Calculated properties

IrSn2 (Fm-3m) was studied in PET-OMAD-S (machine-learned potential), where its G_H equals 34.76 GPa, its modulus of elasticity (Hill average) equals 95.08 GPa, its c11 equals 173.7 GPa, its c12 equals 92.58 GPa and its c44 equals 31.35 GPa.
Sr2PbTiO6 (P4/mmm) was studied in AM05, where its average volume per atom equals 14 Å³/atom.
zinc-blende cadmium telluride was studied in GW (G0W0@LDA), where its calculated minimum direct energy gap equals 1.179 eV. In experiments on CdTe (F-43m), the band gap is 1.44 eV (298 K).
Within PBEsol, InGa3Al2P6 (R3) (uniaxially strained by +0.5% along [1-100]) is found to have an average volume per atom of 21 Å³/atom.
PtMg2 (Fm-3m) was studied in PBE, where its average volume per atom equals 21 Å³/atom.
ScTaP2 (P-6m2) (P-6m2 ordering, 5% unlike pairs) was studied in PBEsol, where its ρ equals 7.012 g/cm^3, its average nearest-neighbor distance equals 2.539 Å, its unit-cell edge length a equals 3.624 Å and its c equals 23.97 Å.
Within PBE+U, ReMn2AlO6 (R3) is found to have an enthalpy of formation of -2.3 eV atom⁻¹.
PtCoB2 (I-4m2) ((001) biaxial strain, ε = +0.5%) was studied in r²SCAN, where its density of states within about 0.2 eV of the Fermi energy equals 0.259 states/eV per atom.
Within PBEsol, TiNb7N8 (Pmmm) is found to have a density of states within about 0.4 eV of the Fermi energy of 0.467 states/eV per atom.
Rb2K4Fe2O5 (C2/m) was studied in PBE+U, where its enthalpy of formation equals -1.5 eV atom⁻¹.
Within PET-OMat-S (machine-learned potential), an atomically thin sheet of Nb2Mo2S5Se3 (isotropic in-plane strain of +3%) is found to have an E_strain of 19.73 meV atom⁻¹ and a mean normal membrane stress (tension positive) of 3.236 N/m.
An atomically thin sheet of CuCl (copper(I) chloride) was studied in PBEsol+D3, where its ionisation energy equals 5.4 eV.
Within PBEsol, YAu3 (Pm-3m) is found to have a calculated electronic band gap of 0.0 eV.
baddeleyite-type TiO2 (P21/c) was studied in MACE-MPA-0 (machine-learned potential), where its average volume per atom equals 10 Å³/atom. As measured, TiO2 (P21/c) has a volume of 8.68 Å³/atom (diffraction).
Within PBEsol+U, ordered Mg0.6Zn0.4O (I4/mmm) is found to have an average volume per atom of 9 Å³/atom.
CsGeCl3 (cesium germanium trichloride) (R3m) was studied in GW (G0W0@PBE), where its calculated electronic band gap equals 2.5 eV.